Calculated properties

According to HSE06, ZnMo in P2_1/m has a computed band gap of 0.00 eV.
According to PBEsol, GaIr2Hf in I4/mmm (-1.6% biaxial strain parallel to (001)) has a volume of 15.2 Å³ per atom.
According to PBEsol, CaSr2BN3 in P4/mmm (remark: doubtful) has a mean electronic relative permittivity of 5.955 and a long-wavelength refractive index (mean over directions) of 2.440.
At the r2SCAN level, TlGeSbCl6 in P312 (using the TlGeSbBr6 cell parameters) shows a mean distance to the nearest neighbour of 2.789 Å and a mean distance from the Cl site to its 2 nearest neighbours of 2.722 Å.
At the PBEsol level, MgCd5S4Se2 in P-3m1 shows a shear modulus (Hill average) of 36.55 GPa, a Young's modulus (Hill average) of 94.90 GPa, an elastic constant C11 of 125.1 GPa, an elastic constant C12 of 53.31 GPa, an elastic constant C13 of 56.15 GPa and an elastic constant C33 of 123.7 GPa.
According to PBEsol, CoAuAg2O4 in Pm has a density of 7.836 g/cm³, a mean distance to the nearest neighbour of 1.988 Å, a lattice constant b of 5.718 Å, a lattice constant c of 5.694 Å, a β of the conventional cell of 108.8 ° and a mean distance from the Ag site to its 6 nearest neighbours of 2.476 Å.
At the r2SCAN+D3(BJ) level, hafnium trisulfide in P2_1/m shows a lattice constant a of 5.096 Å, a lattice constant b of 3.595 Å, a lattice constant c of 8.976 Å, a density of 5.594 g/cm³, a mean distance to the nearest neighbour of 2.329 Å and a β of the conventional cell of 97.33 °. When HfS3 (P21/m) is measured, a = 5.092, b = 3.595, c = 8.967 Å (diffraction, on the paper's own axes) and the density is 5.7 g/cm³.
At the LDA (VWN) level, CuCd2Ti6 in Fmmm (remark: doubtful: it includes the strain energy of another functional's geometry) shows an energy of mixing from Ti2Cd and Ti2Cu in the I4/mmm structure of 38.28 meV/atom.
At the PBEsol level, AlNaS2 in C2/c shows a formation energy of -1.20 eV per atom.
According to SOGGA, ordered CdS0.75Se0.25 in Pmm2 has a lowest optical phonon at the zone centre (negative if imaginary) of 41.19 cm⁻¹.
According to SevenNet-0 (machine-learned potential), ordered Zn0.75Cd0.25S in Pm-3m (remark: doubtful: the cell and its end members may not have kept one structure) has an energy of mixing from CdS and ZnS in the Fm-3m structure of 33.59 meV/atom.
According to r2SCAN, SnAgPd2 in Fm-3m has a formation energy of -0.38 eV per atom.
According to r2SCAN, AlMgAsO in Pca2_1 has a mean electronic relative permittivity of 6.342 and a long-wavelength refractive index (mean over directions) of 2.518.
At the r2SCAN level, Na4K2Rb2SeS3 in I4mm shows a mean electronic relative permittivity of 3.342, a long-wavelength refractive index (mean over directions) of 1.828 and a birefringence (extraordinary less ordinary index) of 0.003.
According to PET-OMat-S (machine-learned potential), YRb2KI6 in R-3 has an elastic constant C44 of 3.93 GPa, a highest zone-centre vibration of the computed cell of 148.6 cm⁻¹, an energy of mixing from Rb3YI6 and K3YI6 in the R-3 structure of -1.809 meV/atom, a Poisson's ratio (Hill average) of 0.325, a longitudinal speed of sound in a polycrystal of 1.956 km/s and a transverse speed of sound in a polycrystal of 0.995 km/s.
According to r2SCAN, rocksalt strontia (+2.4% biaxial strain parallel to (110)) has an energy relative to the unstrained cell of 11.07 meV/atom and a mean in-plane stress, positive in tension of 4.313 GPa.